Simulation summary

orthorhombic NbVO₅ (No. 40), +1.2% (001) biaxial strain
functional: PBEsol
remark: without LO-TO splitting
highest Γ-point phonon frequency: 1034 cm⁻¹

orthorhombic Nb₃MoCN₂ (No. 71)
functional: PBEsol
remark: without LO-TO splitting
highest Γ-point phonon frequency: 704 cm⁻¹

cubic HfNbV₄ (No. 216)
functional: HSE06
remark: without LO-TO splitting
highest Γ-point phonon frequency: 242 cm⁻¹

tetragonal SrPd₂GeP (No. 107)
functional: r²SCAN
remark: without LO-TO splitting
highest Γ-point phonon frequency: 256 cm⁻¹

Cd5Zn3Se4Te4 (R3m)
functional: MACE-MPA-0 (machine-learned potential)
remark: without LO-TO splitting
highest Γ-point phonon frequency: 199 cm⁻¹

triclinic Cs₂Bi₂O₅ (No. 1), -2.25% [100] uniaxial strain
functional: r²SCAN
remark: doubtful: this method may have relaxed the cell to another structure than the given one; without LO-TO splitting
highest Γ-point phonon frequency: 612 cm⁻¹

trigonal Sr₂CdI₆ (No. 162), at 3 gigapascals
functional: rVV10
remark: without LO-TO splitting
highest Γ-point phonon frequency: 160 cm⁻¹

tetragonal CaO (No. 136)
functional: r²SCAN
remark: without LO-TO splitting
highest Γ-point phonon frequency: 495 cm⁻¹
measured: CaO (Fm-3m): highest zone-centre phonon 311 cm⁻¹

NiAs-type ScTe (P63/mmc), +1% biaxial strain in the (11-20) plane
functional: r²SCAN
remark: without LO-TO splitting
highest Γ-point phonon frequency: 207 cm⁻¹

orthorhombic TiRu₂IrAl₂ (No. 65)
functional: PBEsol
remark: without LO-TO splitting
highest Γ-point phonon frequency: 363 cm⁻¹

tetragonal FeIn₃ (No. 136), cell parameters taken from RuIn₃
functional: PET-OMat-S (machine-learned potential)
remark: without LO-TO splitting
highest Γ-point phonon frequency: 191 cm⁻¹

rhombohedral CoNi₂Pd (No. 166)
functional: PET-OMat-S (machine-learned potential)
remark: without LO-TO splitting
highest Γ-point phonon frequency: 286 cm⁻¹

tetragonal LaTiO (No. 129)
functional: rVV10
remark: without LO-TO splitting
highest Γ-point phonon frequency: 330 cm⁻¹

rhombohedral Ga₃Al₂N₄P (No. 160), -1% (10-10) biaxial strain
functional: PBEsol
remark: without LO-TO splitting
highest Γ-point phonon frequency: 731 cm⁻¹

MgY2Rh2 (Immm), at 1.5 GPa
functional: MACE-MPA-0 (machine-learned potential)
remark: without LO-TO splitting
highest Γ-point phonon frequency: 306 cm⁻¹

Cr3Si (Pm-3n), -3% biaxial strain in the (111) plane
functional: r²SCAN
remark: without LO-TO splitting
highest Γ-point phonon frequency: 466 cm⁻¹

orthorhombic RePt₂ (No. 63)
functional: HSE06
remark: without LO-TO splitting
highest Γ-point phonon frequency: 195 cm⁻¹

orthorhombic Cu₂GeS₃ (No. 44), +2.4% [001] uniaxial strain, lateral dimensions fixed
functional: r²SCAN
remark: without LO-TO splitting
highest Γ-point phonon frequency: 387 cm⁻¹

V6PtCd (Pm-3)
functional: MACE-MPA-0 (machine-learned potential)
remark: without LO-TO splitting
highest Γ-point phonon frequency: 217 cm⁻¹

tetragonal In₂Al₂AsSb₃ (No. 115)
functional: LDA
remark: without LO-TO splitting
highest Γ-point phonon frequency: 336 cm⁻¹

HgPSeS2 (C2/m), on the lattice of ZnPSeS2
functional: PET-OMAD-S+D3(BJ) (machine-learned potential)
remark: without LO-TO splitting
highest Γ-point phonon frequency: 579 cm⁻¹

tetragonal K₂FeGeTe₄ (No. 121)
functional: PBEsol
remark: without LO-TO splitting
highest Γ-point phonon frequency: 243 cm⁻¹

orthorhombic Mg₅Y (No. 65)
functional: r²SCAN
remark: without LO-TO splitting
highest Γ-point phonon frequency: 244 cm⁻¹

orthorhombic Cd₂HgSeTe₂ (No. 44)
functional: PET-OMAD-S (machine-learned potential)
remark: without LO-TO splitting
highest Γ-point phonon frequency: 169 cm⁻¹